crystal & space group & system & method & remark & result & measured \\
\hline
La4Ti3O12 & R-3 & - & r²SCAN & - & K0 165 GPa & - \\
K2UGeO6 & P42/m & - & r2SCAN, of the electrons alone, at long wavelengths & - & refractive index anisotropy (Δn) 0.002; real part of the refractive index 1.811 & - \\
Ba2HfTiO6 & Amm2 & - & HSE06 & - & calculated smallest direct gap 4.71 eV & - \\
TbFeN2 & P4/mmm & - & r²SCAN & - & volume per atom 11.8 Å3/atom & - \\
RbK(IO3)2 & Pm & - & HSE06 & - & calculated smallest direct gap 3.83 eV & - \\
Li3PO2S2 & P2_1 & - & r2SCAN+rVV10 & - & volume per atom 14.1 Å3/atom & - \\
LiMnSb & P63mc & - & r2SCAN+rVV10, averaged at 300 K & - & average hole effective mass 1.19 m0 & - \\
Sc2SeS2 & Immm & - & r²SCAN & - & mass density 3.39 g/cm3; decomposition energy (negative if stable) 13 meV atom⁻¹; atomisation energy per atom 5.41 eV/atom & - \\
PbGe5Te6 & P3m1 & - & r2SCAN+rVV10 & - & ΔHf -0.08 eV/atom & - \\
Ho3Mg2N4 & R-3m & - & r²SCAN & 4f moments left out & magnetic moment 0.00 μ_B/atom & - \\
ScNbN2 & P6_3/mmc & - & PBEsol, fully quasi-harmonic & - & fully quasi-harmonic average linear thermal expansivity at 300 K using the PBEsol functional 5.5 ppm/°C & - \\
CaMgSiO4 & I-4 & - & r2SCAN+rVV10 & - & mass density 3.02 g/cm3; atomisation energy per atom 5.99 eV/atom & CaMgSiO4 (monticellite, Pnma): density 3.1 g/cm³ \\
MgCuSb & F-43m & - & r2SCAN+rVV10 & - & volume per atom 21.5 Å3/atom & volume 19.55 Å³/atom (diffraction) \\
rhombohedral NaNbO3 & R3c & - & HSE06 & - & calculated band gap Eg 4.29 eV & NaNbO3 (Pbcm): band gap 3.4 eV (photoconductivity) \\
Ba3MoO3N2 & I4cm & temperature: 300 & r2SCAN+rVV10 & - & four-phonon contribution to the total scattering rate of heat-carrying phonons at 300 K (BTE, r2SCAN) 16 %; phonon mean free path at 50% cumulative lattice thermal conductivity at 300 K (BTE, r2SCAN) 10.7 nm & - \\
layered α-LiAlO2 & - & gap: HSE06, wavelength: 589, thickness: 500 & r2SCAN with independent particles and HSE06's gap, at 589 nm & - & n at 589 nm (for ħω < direct Eg) 1.68; optical birefringence at λ = 589 nm (provided ħω is below the direct bandgap) 0.020 & - \\
Zn2(AsO3)(OH) & P1 & - & G0W0 from r2SCAN & - & minimum direct gap from r²SCAN-based G₀W₀ 6.48 eV; smallest vertical gap minus band gap by single-shot GW on r2SCAN orbitals 0.14 eV & - \\
LaMgGeH & P4/nmm & - & HSE06 & - & calculated band gap Eg 0.00 eV & - \\
LaRu3B2 & P6/mmm & - & PBEsol with the coupling to phonons & - & Sommerfeld coefficient 13.97 mJ/(mol K²) & - \\
NaAuS2 & C2/m & - & HSE06 & - & calculated band gap Eg 1.19 eV & - \\
PaB6 & Pm-3m & - & r²SCAN & - & volume per atom 9.6 Å3/atom & - \\
VCoB2 & Pnma & - & r²SCAN & - & magnetic moment 0.00 μ_B/atom & - \\
Ca2Pt3O8 & R-3m & temperature: 300 & Boltzmann equation in PET-MAD, on a structure that the potential relaxed and DFT didn't & - & coherence (tunnelling) conductivity normalised to total κL at 300 K (BTE, MLIP force constants) 1 %; fractional four-phonon scattering rate Γ4/Γ_tot of heat-carrying phonons at 300 K from the Boltzmann transport equation (BTE) using an ML interatomic potential 3 %; MLIP-BTE mean free path Λ50 at 50% thermal conductivity accumulation at 300 K 101.9 nm & - \\
Sr3As10P4 & P2_1/c & - & r2SCAN+rVV10 & - & ΔHf -0.50 eV/atom & - \\
Mg2Hg2Al & I4mm & - & r²SCAN & - & calculated band gap Eg 0.00 eV & - \\
GeBr5Cl & P1 & - & rev-vdW-DF2 & - & calculated band gap Eg 1.83 eV & - \\
Ho2S3 & Immm & - & r2SCAN+rVV10 & - & ΔHf -2.40 eV/atom & - \\
KGeIO6 & P312 & - & r²SCAN & - & hydrostatic piezoelectric coefficient dh 0.0 pC/N; maximum shear piezoelectric coefficient 1.8 pC/N; maximum thickness-shear electromechanical coupling coefficient k² 0.0 % & - \\
YAu2Zn & Fm-3m & - & r²SCAN & - & ΔHf -0.66 eV/atom & - \\
PrPd6Si4 & P-6m2 & - & r²SCAN & - & mass density 8.62 g/cm3; decomposition energy (negative if stable) 22 meV atom⁻¹; Fermi-level density of states 0.42 per eV per atom & - \\
LiCuGa2Te4 & I-4 & - & r²SCAN & - & Eg^dir (r2SCAN starting bands) 1.25 eV & - \\
RaAuH2 & P4/mbm & - & r²SCAN & - & magnetic moment 0.00 μ_B/atom & - \\